{"formula": "Ca2Pd2In", "sg": "C2/c", "xc": "r2SCAN+rVV10", "volume [Å³/atom]": 22.6}
{"formula": "K3GaS3", "sg": "P2_1/c", "xc": "r2SCAN", "volume [Å³/atom]": 27.9}
{"formula": "Nb48C16As", "sg": "P1", "case": "no spin", "xc": "r2SCAN", "volume [Å³/atom]": 15.4}
{"formula": "SrPdAs", "sg": "P6_3/mmc", "xc": "r2SCAN", "volume [Å³/atom]": 23.7}
{"formula": "TaI2Cl2", "sg": "Immm", "xc": "r2SCAN+rVV10", "volume [Å³/atom]": 30.2}
{"formula": "Ba3NiRuIrO9", "sg": "P-3m1", "xc": "r2SCAN", "volume [Å³/atom]": 13.5}
{"formula": "HgIn3", "sg": "P6_3/mmc", "xc": "r2SCAN+rVV10", "volume [Å³/atom]": 25.3}
{"formula": "FeTa2S6", "sg": "Cm", "xc": "r2SCAN+rVV10", "volume [Å³/atom]": 18.4}
{"formula": "MgInF5", "sg": "C2/c", "xc": "r2SCAN", "volume [Å³/atom]": 14.2}
{"formula": "NaClO4·2H2O", "sg": "P-1", "xc": "r2SCAN+rVV10", "volume [Å³/atom]": 10.7}
{"formula": "Ba2Ca3Mg2", "sg": "I4/mmm", "xc": "r2SCAN+rVV10", "volume [Å³/atom]": 41.9}
{"formula": "TeSe2", "sg": "R-3m", "xc": "r2SCAN+D4", "volume [Å³/atom]": 28.3}
{"formula": "Bi2Nb3S6", "sg": "P6_3/mcm", "xc": "r2SCAN", "volume [Å³/atom]": 22.9}
{"formula": "Rh2ZnGe", "sg": "Fm-3m", "xc": "r2SCAN", "volume [Å³/atom]": 13.5}
{"formula": "Li3MnO3", "sg": "P42/mnm", "xc": "r2SCAN", "volume [Å³/atom]": 9.8}
{"formula": "Sc11Ga20MoO48", "sg": "P1", "xc": "r2SCAN", "volume [Å³/atom]": 10.7}
{"formula": "PbMg3V16O36", "sg": "I4", "xc": "r2SCAN+U", "volume [Å³/atom]": 11.7}
{"formula": "villiaumite (sodium fluoride)", "expt.": "volume = 12.49 Å³/atom (341 K, diffraction)", "xc": "r2SCAN", "volume [Å³/atom]": 12.1}
{"formula": "Zr4C2O", "sg": "C2/m", "xc": "r2SCAN+rVV10", "volume [Å³/atom]": 14.4}
{"formula": "Sr2Al3Ge", "sg": "R-3m", "xc": "r2SCAN", "volume [Å³/atom]": 22.9}
{"formula": "NaAu2Sb2", "sg": "C2/m", "xc": "r2SCAN+rVV10", "volume [Å³/atom]": 24.4}
{"formula": "TbBi3Se6", "sg": "P21/m", "xc": "r2SCAN+rVV10", "volume [Å³/atom]": 28.3}
{"formula": "La4Bi3Br", "sg": "I4/mmm", "xc": "r2SCAN+rVV10", "volume [Å³/atom]": 34.7}
{"formula": "Lu5Pt3", "sg": "P63/mcm", "xc": "r2SCAN", "volume [Å³/atom]": 22.1}
{"formula": "CsErCdTe3", "sg": "Cmcm", "expt.": "volume = 36.59 Å³/atom (293 K, diffraction)", "xc": "r2SCAN", "volume [Å³/atom]": 37.9}
{"formula": "DyNiZn", "sg": "P-62m", "xc": "r2SCAN", "volume [Å³/atom]": 17.4}
{"formula": "GdZn2", "sg": "Imma", "xc": "r2SCAN", "volume [Å³/atom]": 20.1}
{"formula": "Ba3PtGa2", "sg": "C2/c", "xc": "r2SCAN", "volume [Å³/atom]": 33.3}
{"formula": "WPd7", "sg": "Fm-3m", "xc": "r2SCAN", "volume [Å³/atom]": 14.9}
{"formula": "Y5Al2O2", "sg": "Imma", "xc": "PBEsol", "volume [Å³/atom]": 22.2}
{"formula": "Ta8Al", "sg": "I4/mmm", "xc": "PBEsol", "volume [Å³/atom]": 17.5}
{"formula": "MgPd3Ga2", "sg": "P-3m1", "xc": "r2SCAN", "volume [Å³/atom]": 14.8}